CaAu2 (Imma), (011) face by r2SCAN+rVV10 -> γ_surf 0.94 J/m^2
CaIr2Si2 (I4/mmm) by time-dependent r2SCAN -> TDDFT principal electron energy-loss peak position 20.7 eV
CaMg4Zn (Pmma), (101) face by r2SCAN -> work function Φ 3.22 eV
Ca3UN4 (I4/mmm) by r2SCAN -> volume per atom 14.7 Å³/atom
zinc-blende CoO (F-43m) by HSE06 -> largest atomic magnetic moment 2.46 μ_B, J_s 0.00 T, energy gain of the FM state over the most stable alternative spin configuration -89 meV per magnetic atom [experimental value: CoO (Fm-3m): ordered moment 3.8 μB (for Co, bulk)]
Ru5Ir (P-62m) by r2SCAN+rVV10 -> volume per atom 13.5 Å³/atom
ZrMnIr (Imma), (121) face by r2SCAN -> γ_surf 2.24 J/m^2
Ni5B3 (I4/mcm) by r2SCAN -> magnetic moment per atom 0.00 μ_B/atom
(C5H6N5)2Cl2·H2O (P2/c), wavelength: 589 by HSE06 with independent particles, at long wavelengths -> static refractive index (HSE06, independent-particle approximation) 1.74, static-limit birefringence Δn(0) at the HSE06 independent-particle level 0.252
α-CsSb by HSE06 -> calculated smallest direct gap 1.09 eV [experimental value: band gap 0.8 eV]
ordered Hg0.5Zn0.5S (P-4m2) by r2SCAN+rVV10 -> lattice thermal conductivity along the most conductive direction at 300 K (BTE, r2SCAN) 2.72 W/(m K)
In2SnBi2 (C2/m) by r2SCAN+rVV10 -> middle principal plasma frequency normalised by the highest 1, solar absorptance of a flat surface 18 %, visible light transmittance of a film 200 nm thick 0.00 %, LSPR quality factor −ε′/ε″ (λ = 555 nm) 0.80, spectral reflectance at 555 nm 73 %, difference in reflectivity between polarization directions at a wavelength of 555 nm 15 points
BaLaGaO4 (P212121), (120) face by r2SCAN -> γ_surf 1.01 J/m^2
Fe3Co4Ga (P4/mmm), (113) face by r2SCAN -> γ_surf 2.62 J/m^2
Nb2Si (I4/mcm) by r2SCAN with the coupling to phonons -> Sommerfeld coefficient γ (r2SCAN, SOC-corrected where applicable) 5.74 mJ/(mol K²)
Ag6HgBr8 (Fm-3m), (110) face by r2SCAN -> γ_surf 0.21 J/m^2
Hg2BeTe3 (Cc), temperature: 300 by r2SCAN -> r2SCAN BTE lattice thermal conductivity along c at 300 K 0.77 W/(m K)
Dy2GeI2 (R-3m) by HSE06+D3 -> crystal density 7.08 g cm⁻³, E_compound − E_competing phases -40 meV/atom
Mg3WO6 (R-3), temperature: 300, mass of: Mg, mass: 54.9 by Boltzmann equation in r2SCAN+U, with Mg's mass set to 54.9 -> κ_l,avg (300 K, BTE, r2SCAN+U, mass of one element modified) 3.18 W/(m K), phonon thermal conductivity κ_ph in the best heat-conducting direction at 300 K with the mass of one atomic species altered (Boltzmann transport, r2SCAN with a Hubbard U correction) 3.31 W/(m K), κ_lat along the lowest-conductivity axis (T = 300 K, BTE, r²SCAN+U, mass of one atomic species changed) 2.92 W/(m K), ratio of κ_ph in the most conductive direction to that in the least conductive at 300 K with one element assigned a different mass (BTE, r2SCAN with Hubbard U) 1.13, average κ_L without isotope scattering at 300 K (r2SCAN+U BTE, one element's mass changed) 3.19 W/(m K), mean relative phonon linewidth at 300 K (BTE, r2SCAN+U, one element's mass changed) 4.14 %
Rb2Nb3Cl9 (C2/m) by r2SCAN+rVV10 -> formation energy -1.84 eV atom⁻¹
Al2CS (I-42d) by phonons at Γ and the response to a field (r2SCAN+rVV10) -> static dielectric constant ε_s (AMSET input) 9.9, ħω_po 72 meV
scheelite-type RbTcO4 by HSE06 -> calculated smallest direct gap 4.93 eV, calculated band gap in the presence of spin-orbit coupling 4.93 eV
layered perovskite La2Ti2O7 (P21) by HSE06 -> volume per atom 12.7 Å³/atom [experimental value: volume 12.65 Å³/atom (diffraction)]
MnNi6As (Fm-3m) by r2SCAN -> bulk modulus K 190 GPa
monoclinic AlNbO4, (110) face by r2SCAN -> γ_surf 0.98 J/m^2
Sr3Ga3N5 (P-1) by HSE06 -> lattice thermal conductivity along the a axis at 300 K from the Boltzmann transport equation with HSE06 3.78 W/(m K), κ_lat along the b axis at 300 K from the phonon Boltzmann equation in HSE06 3.29 W/(m K), phonon thermal conductivity along c at 300 K from Boltzmann transport calculations with the HSE06 hybrid functional 3.83 W/(m K), phonon mean free path at 50% cumulative lattice thermal conductivity at 300 K (BTE, HSE06) 70.0 nm, Tr(κ_L)/3 of the isotope-pure crystal at 300 K from the phonon Boltzmann equation with HSE06 3.54 W/(m K), relative weight of the four-phonon channel in the scattering of phonons that carry heat, from HSE06-based Boltzmann transport at 300 K 9.2 %
Si3P4 (I-42m) by DD-r2SCANH -> DD-r2SCANH minimum direct gap minus fundamental gap 0.21 eV
FeCo (Fd-3m), (331) face by r2SCAN -> work function Φ 4.45 eV
Y4IrTe (Pnma), (103) face by r2SCAN -> γ_surf 0.83 J/m^2
NpRu6Al5 (Cmmm) by r2SCAN -> volume per atom 14.2 Å³/atom
ordered CdTe0.2S0.8 (I-4m2) by HSE06+D3 -> magnetic moment per atom 0.00 μ_B/atom
ordered In0.75Al0.25P (I-42m) by r2SCAN+rVV10 with independent particles and HSE06's gap, where absorption reaches 1 per μm -> absorption onset (α = 1 μm⁻¹) 2.10 eV